DFT results

When a 2D slab of In$_{5}$GaTe$_{2}$Se$_{4}$ (#8) (N = 2 layers) is calculated with HSE06@PBE (remark: doubtful), the E$_{vac}$ − E$_{VBM}$ is 5.83 eV.
We ran DFT-PBEsol on a 2D slab of Janus PtSSe (1L) (remark: doubtful) and found that its E$_{vac}$ − E$_{VBM}$ is 6.33 eV.
We ran DFT-PBEsol on the (110) surface of Li4BaP2 (I41/amd) (6.6 Å film) and found that its E$_{vac}$ − E$_{VBM}$ is 3.26 eV.
When a 2D slab of HfSSe (#164) (1L) is calculated with PBE+D3(BJ), the E$_{vac}$ − E$_{VBM}$ is 5.70 eV.
When a 2D slab of TiPI (#156) (N = 2 layers) is calculated with PBE+D3(BJ) (remark: doubtful), the E$_{vac}$ − E$_{VBM}$ is 3.78 eV.
When the (10-10) surface of CrF3 (R-3c) (4.3 Å film) is calculated with DFT-PBEsol, the E$_{vac}$ − E$_{VBM}$ is 7.04 eV.
When the (010) surface plane of In$_{2}$AlP$_{2}$Sb (#44) (8.5 Å thick film) is calculated with DFT-PBE, the E$_{vac}$ − E$_{VBM}$ is 4.62 eV.
When the (110) surface plane of rutile-type silicon(IV) oxide (15.0 Å thick film) is calculated with PBE+D3, the E$_{vac}$ − E$_{VBM}$ is 7.91 eV. When SiO2 (amorphous) is measured, the ionisation energy is 9.4 eV.
We ran vdW-DF2 on the (110) surface plane of carbon (C) (#227) (film thickness: 8.8 Å, termination: H) and found that its E$_{vac}$ − E$_{VBM}$ is 3.79 eV.
We ran HSE06@PBE on the (11-20) surface plane of PbCdSSe (#160) (4.0 Å thick film) and found that its E$_{vac}$ − E$_{VBM}$ is 5.65 eV.
We ran DFT (LDA) on the (001) surface plane of lithium hexafluorotitanate (Li$_{2}$TiF$_{6}$) (#136) (4.5 Å thick film) and found that its E$_{vac}$ − E$_{VBM}$ is 8.41 eV.
When a 2D slab of orthorhombic germanium(II) sulfide (N = 3 layers) is calculated with rev-vdW-DF2, the E$_{vac}$ − E$_{VBM}$ is 5.10 eV. In the lab, GeS (orthorhombic layered, Pnma) shows an ionisation energy of 5.74 eV (XPS).
We ran DFT-r2SCAN on the (010) surface plane of germanium(IV) selenide (GeSe$_{2}$) (#43) (22.1 Å thick film) and found that its E$_{vac}$ − E$_{VBM}$ is 6.02 eV.
We ran DFT-PBEsol on the (010) surface plane of CdHgZnTe$_{3}$ (#44) (6.7 Å thick film) and found that its E$_{vac}$ − E$_{VBM}$ is 5.05 eV.
We ran HSE06@PBE on a slab cut parallel to the (111) plane of sodium monosulfide (Na$_{2}$S) (~11 Å thick) and found that its E$_{vac}$ − E$_{VBM}$ is 4.79 eV.
When the (11-20) surface plane of MgCdZn$_{2}$S$_{4}$ (#156) (3.9 Å thick film) is calculated with DFT-PBEsol, the E$_{vac}$ − E$_{VBM}$ is 6.32 eV.